Calculated properties

Crystal; Symmetry; Case; lab value; Method; Remark; Result
PtAu; P-6m2; -; -; EAM (force field); -; atomic volume 16 Å³ per atom
molybdenum disulphide (MoS2); -; 2D sheet, double layer, interlayer rotation 180°, S–S eclipsed across the interface; -; PET-MAD-S 1.6+D3(BJ) (machine-learned potential); -; bilayer E_bind per unit area 0.286 J m-2
NiAs-type iron(II) telluride; -; -; FeTe (P4/nmm): ordered moment 2 μB (for Fe, approximate, slightly off-stoichiometric); PBEsol; -; "N(E) within ~0.4 eV of E_F 0.905 states/eV per atom; degree of spin polarisation around E_F -19.41 %; largest local spin magnetic moment μ_spin 1.492 μB"
Ba2ZrPbO6; P4/mmm; 1/1 superlattice; -; PBE; doubtful: the gap is so narrow that the bands may be inverted; electron effective mass m* 0.18 m₀
Ge2SbBiSe5; -; 2D sheet, bilayer, 0° twist, Se atop Se; -; r²SCAN+rVV10; -; computed minimum vertical band gap 0.739 eV
SnZnSe2; -; 2D sheet, parallel-stacked bilayer with Se in the hollow position; -; LDA; doubtful; CBM depth below vacuum 6.1 eV
Bi2ScFeO6; R3; 1/1 superlattice; -; LDA; -; "orientationally averaged effective hole mass (harmonic average) 2.548 m₀; largest local spin magnetic moment μ_spin 4.074 μB"
Al2GeI2; -; 2D sheet, bilayer, one layer rotated by 180°, I directly above Al; -; LDA; -; electron work function 4.8 eV
ScAlB2N4; P3m1; 1 + 1 superlattice; -; PET-OMAD-S (machine-learned potential); -; E_f -0.9 eV per atom
CrFe; P4/mmm; 3/3 superlattice; Fe0.5Cr0.5 (alloy, Im-3m): saturation moment per atom 0.93 μB (saturation magnetisation at 0 K); PBEsol; -; magnetization M 0.9 μ_B/atom
MnCoPtNi; Pmmm; -; -; PBE; -; "N(E) within ~0.4 eV of E_F 1.186 states/eV per atom; degree of spin polarisation around E_F -7.93 %; largest local spin magnetic moment μ_spin 3.236 μB"
molybdenum ditelluride (MoTe2); -; 2D sheet, bilayer, one layer rotated by 180°, Te directly above Mo; -; optB86b-vdW; -; CBM depth below vacuum 4.0 eV
hafnium titanate (HfTiO4); I-4m2; 1/1 superlattice; HfTiO4 (orthorhombic, Pbcn): optical gap 3.42 eV (nanostructure, nanocrystalline sputtered film, allowed indirect transition, optical transmission); HSEsol; -; computed band gap 3.7 eV
Hf2ZrCBN; Pm; 1/1 superlattice; -; PET-OMat-S (machine-learned potential); -; atomic volume 13 Å³ per atom
vanadium disulfide (VS2); -; 2D sheet, 2L, θ = 180°, S-over-hollow registry; -; PBEsol; -; "N(E) within ~0.2 eV of E_F 0.704 states/eV per atom; degree of spin polarisation around E_F -16.21 %; largest local spin magnetic moment μ_spin 0.503 μB"
V2NbCN2; Amm2; -; -; r2SCAN; -; "density 6.493 g/cm3; average distance from each atom to its closest neighbor 2.036 Å; cell length a 2.731 Å; cell parameter along the b axis 8.800 Å; lattice parameter c 4.997 Å; average distance between V and its 6 nearest neighbours 2.052 Å"
Pt2NiPdGe4; Pm; 1/1 superlattice; -; PBE; -; "average distance between Ni and its 10 nearest neighbours 2.683 Å; average distance between Pd and its 10 nearest neighbours 2.771 Å"
HfSeTe; -; sheet, two layers, parallel, Te over Te; -; PBE+D3(BJ); doubtful; electron work function 4.8 eV
AlInGa2Sb4; P3m1; 1/1 superlattice; -; rSCAN; doubtful: it includes the strain energy of another functional's geometry; E_f -0.2 eV per atom
TiReS2Se2; P3m1; -; -; r²SCAN+rVV10; -; magnetization M 0.1 μ_B/atom
TaSnS4; P2/m; -; -; PBE; -; N(E) within ~0.4 eV of E_F 0.320 states/eV per atom
La6LuSc; Pmm2; 3 + 3 superlattice; -; r2SCAN; -; atomic volume 35 Å³ per atom
GeSSe; -; 2D sheet; -; PBEsol+D3; doubtful; CBM depth below vacuum 5.7 eV
Ga2InN3; P3m1; -; -; GW (G₀W₀@PBEsol); -; computed band gap 1.1 eV
CaZrIr4; Pmma; 2 + 2 superlattice; -; PET-OMAD-S (machine-learned potential); -; "Hill-averaged shear modulus G_H 83.28 GPa; Hill Young's modulus E_H 220.0 GPa; polycrystalline Poisson's ratio ν (Hill average) 0.321; longitudinal wave velocity of the polycrystalline aggregate 4.638 km s⁻¹; shear sound speed (polycrystalline) 2.383 km s⁻¹; Θ_D (elastic) 309.1 K"
ZrSnSe4; Cmmm; -; -; PET-OMat-S (machine-learned potential); -; atomic volume 28 Å³ per atom
Zn4S2SeTe; Pm; -; -; PET-MAD-S 1.6 (machine-learned potential); -; bulk modulus B 63 GPa
AlGaAsSb; Pm; 2/2 superlattice; -; PBE; -; "average distance between Ga and its 4 nearest neighbours 2.597 Å; average distance between Al and its 4 nearest neighbours 2.595 Å"
HfSeS; P3m1; 1/1 superlattice; -; LDA; -; atomic volume 22 Å³ per atom
Hg2SSe; P3m1; -; -; PBE0; doubtful: the k-mesh, or the interpolation on it, may be too coarse; computed band gap 0.5 eV
Al2AsP; R3m; 2/2 superlattice; -; GFN1-xTB (tight binding); -; atomic volume 22 Å³ per atom
CsTaS3; P63mc; -; -; PBE0; -; computed band gap 2.0 eV